Computed values

Compound  Symmetry  Case  observed  Method  Remark  Result
barium titanium nitride (BaTiN2)  P4/nmm  -  -  r²SCAN+rVV10  -  magnetization M 0.0 Bohr magnetons per atom
intermetallic Pd5Al4Sn2  P-3m1  -  -  r2SCAN meta-GGA  -  heat of formation -0.7 eV/atom
Mg3CTe  Pm-3m  -  -  r²SCAN+rVV10  -  incompressibility 74 GPa
(001) ordered Hf0.5Ti0.5O2 surface  P-1  -  -  r2SCAN meta-GGA  on (001), nearest to Hf and O  r2SCAN activation energy for dissociation of adsorbed H2 0.99 eV; r2SCAN E_act for surface dissociation of H2 (gas-phase initial state) 0.92 eV; E_ads(dissociated H2, adjacent fragments, r2SCAN) 0.76 eV; transition-state energy E_TS for dissociative adsorption of H2 (r²SCAN) 0.92 eV
strontium gadolinium oxide (Sr21Gd2O24)  P2/m  -  -  r2SCAN meta-GGA  -  incompressibility 93 GPa
copper niobium oxide (Cu2Nb4O11)  P1  -  -  r2SCAN meta-GGA  -  atomic volume 12 Å³ per atom
WOs2Ir  Cmcm  -  -  r2SCAN meta-GGA  -  ρ 21.76 g cm⁻³; formation energy ΔE_cp relative to the most competing phases -21 meV per atom; atomization energy per atom 8.05 eV/atom; DOS(E_F) 0.44 per eV per atom
Rb8BaLa6HfO16  C2/m  -  -  r²SCAN+rVV10  -  heat of formation -2.8 eV/atom
Nb3SeS3  P6_3/m  helium at an interstitial site (He_i)  -  r²SCAN+rVV10  -  E_b of one added He atom 0.04 eV; lattice volume expansion due to a single helium interstitial -0.2 Å^3; change in total magnetic moment of the cell on adding one He atom 0.00 μ_B
CsBaTa3Ru8In2Sn5  Pmm2  -  -  r²SCAN+rVV10  -  heat of formation -0.3 eV/atom
cesium aluminum hafnium nitride (CsAl2Hf4N3)  P-3  (0001) surface plane  -  r²SCAN+rVV10  -  electron work function 1.9 eV
cadmium hafnium sulfide (Cd2Hf3S8)  P4_332  (100) surface plane, slab: large  -  r²SCAN+rVV10  -  E_ads of CO (this calculation's functional) -0.79 eV
silicon carbide  Pbca  -  SiC (24-layer polytype, R3m): volume = 10.37 Å³/atom (diffraction)  r2SCAN meta-GGA  -  atomic volume 11 Å³ per atom
cobalt manganese molybdenum nitride (CoMn3MoN5)  P6_3mc  -  -  r2SCAN meta-GGA  -  ρ 7.04 g cm⁻³; formation energy ΔE_cp relative to the most competing phases 37 meV per atom; atomization energy per atom 4.86 eV/atom; DOS(E_F) 0.07 per eV per atom
Ni26Bi15S16  P1  -  -  r²SCAN+rVV10  -  atomic volume 18 Å³ per atom
Hf3N4  C2/m  (201) surface  -  r2SCAN meta-GGA  -  valence band maximum below the vacuum level 5.6 eV
Sr3CaO4  Pm-3m  -  -  HSE06 hybrid DFT  -  computed minimum direct band gap 4.86 eV; computed band gap with SOC 4.83 eV
TaSi4  C222  -  -  r2SCAN meta-GGA  -  atomic volume 15 Å³ per atom
BaSrCa4Ru8Si8  Amm2  -  -  r²SCAN, for its lowest face  -  surface energy 0.28 J/m2; WF 2.37 eV
Bi2SnTeO8  P-1  -  -  HSE06 hybrid DFT  -  heat of formation -1.2 eV/atom
Sc5Se2S6  P4_332  -  -  r²SCAN+rVV10  -  heat of formation -2.0 eV/atom
MgGeO3  R3c  (11-20) surface, against: InP  -  HSE06, as a correction to r²SCAN  -  HSE06 ionization potential 8.99 eV; electron affinity χ calculated with HSE06 4.39 eV
(110) hafnium orthosilicate surface  I4_1/amd  -  -  r2SCAN meta-GGA  -  γ_surf 1.5 J/m2
calcium copper cobalt oxide (CaCu3Co4O12)  Im-3  -  -  r2SCAN meta-GGA  the magnetic order is undecided  magnetization M 0.1 Bohr magnetons per atom
antimony triselenide  P2_1/m  -  Sb2Se3 (Pnma): density = 5.81 g/cm³ (300 K), cohesive energy = 2.82 eV per atom (heats of formation)  r²SCAN+rVV10  -  ρ 5.58 g cm⁻³; formation energy ΔE_cp relative to the most competing phases 23 meV per atom; atomization energy per atom 3.01 eV/atom
silver zinc tantalum oxide (AgZn7Ta16O48)  C2/m  -  -  r²SCANh  the magnetic order is undecided  largest site-resolved magnetic moment 0.53 μ_B; J_s 0.01 T
K6Na3Al3H4F14  Immm  -  -  r2SCAN meta-GGA  -  rigidity modulus 31 GPa; modulus of elasticity in tension 76 GPa
Cu3SiSe4  I-42m  -  -  r²SCAN+rVV10  -  rigidity modulus 26 GPa; modulus of elasticity in tension 71 GPa
ScZrPd  P4/nmm  -  -  r2SCAN meta-GGA  the magnetic order is undecided  magnetization M 0.2 Bohr magnetons per atom
(111) intermetallic CaPt12Zn3 surface  Im-3m  -  -  r2SCAN meta-GGA  -  r2SCAN molecular adsorption energy of H2O -0.84 eV
intermetallic Na2Y2Hg3  P4mm  -  -  r²SCAN+rVV10  -  ρ 7.40 g cm⁻³; formation energy ΔE_cp relative to the most competing phases 19 meV per atom; atomization energy per atom 2.29 eV/atom; DOS(E_F) 0.52 per eV per atom
Al5As3Se3  Cm  -  -  r²SCAN+rVV10  -  computed bandgap energy 1.6 eV